Computed values

VZr2N3 [Immm] by r2SCAN meta-GGA => calculated band gap 0.00 eV
TiPdGe [P-62m], -0.5% uniaxial strain along [11-20] by DFT (PBEsol) => volume 15.2 Å³/atom; vs experiment: unstrained TiPdGe (P-62m): volume = 15.52 Å³/atom (293 K, diffraction)